With AM05, we obtain for AlSb (space group P42/mnm) a volume of 31 Å³/atom. Experiment gives AlSb (F-43m) a volume of 28.86 Å³/atom (diffraction).

With mBEEF, we obtain for CaCuAl (space group No. 189) a volume of 20 Å³/atom.

With SevenNet-l3i5 (machine-learned potential), we obtain for NbNi<sub>6</sub>Si (space group No. 187) a volume of 12 Å³/atom.

With LAK, we obtain for LiTaN2 (space group I-42d) a volume of 13 Å³/atom.

With rVV10, we obtain for Sb (space group C2/m) a volume of 33 Å³/atom. Measurements on Sb (R-3m) find a volume of 30.20 Å³/atom (diffraction).

With GGA-PBEsol, we obtain for MgRhSb (space group F-43m) a volume of 20 Å³/atom.

With GGA-PBEsol, we obtain for GeSi<sub>3</sub>C<sub>6</sub> (space group No. 8) (at 10 gigapascals) a volume of 9 Å³/atom.

With r²SCAN, we obtain for K2Al2Po3Te (space group Fmm2) a volume of 35 Å³/atom.

Calculations on antimony nitride (SbN) (space group No. 12) with PET-OMat-S+D3(BJ) (machine-learned potential) yield a volume of 31 Å³/atom.

Calculations on ScZrIn (space group I4mm) with HISS yield a volume of 23 Å³/atom.

Calculations on La<sub>2</sub>PSb (space group No. 123) with GGA-PBEsol yield a volume of 30 Å³/atom.

With GGA-PBEsol, we obtain for TiMoGeC<sub>3</sub> (space group No. 156) a volume of 12 Å³/atom.

With GGA-PBEsol, we obtain for Ta<sub>3</sub>W<sub>2</sub>Mo (space group No. 35) a volume of 16 Å³/atom.

With EAM (force field), we obtain for MoNiAl<sub>2</sub> (space group No. 225) a volume of 15 Å³/atom.

With PET-OMAD-S (machine-learned potential), we obtain for Rb3BiSe4 (space group I-43m) a volume of 35 Å³/atom.

With GGA-PBEsol, we obtain for tetragonal Cu2HgSnTe4 (space group I-42m) a volume of 29 Å³/atom.

Calculations on TaW<sub>5</sub>Rh<sub>2</sub> (space group No. 115) with rVV10 yield a volume of 16 Å³/atom.

Calculations on TiTeSe<sub>2</sub>S<sub>2</sub> (space group No. 2) with r²SCAN+D3(BJ) yield a volume of 24 Å³/atom.

With PET-MAD-S 1.6 (machine-learned potential), we obtain for BaMg<sub>2</sub>Au<sub>2</sub> (space group No. 139) a volume of 25 Å³/atom.

With SCAN+rVV10, we obtain for YScAs<sub>2</sub> (space group No. 166) a volume of 22 Å³/atom.

With r²SCAN, we obtain for K<sub>2</sub>TiF<sub>4</sub>Cl<sub>2</sub> (space group No. 12) a volume of 19 Å³/atom.

Calculations on BiSbSTeSe (space group Cm) (+2% biaxial strain in the (100) plane) with r²SCAN+D4 yield a volume of 30 Å³/atom.

With r²SCAN, we obtain for Mg3CdRh4Ge2 (space group Cm) a volume of 17 Å³/atom.

With GGA-PBEsol, we obtain for Ag<sub>2</sub>GeCdCl<sub>6</sub> (space group No. 146) a volume of 23 Å³/atom.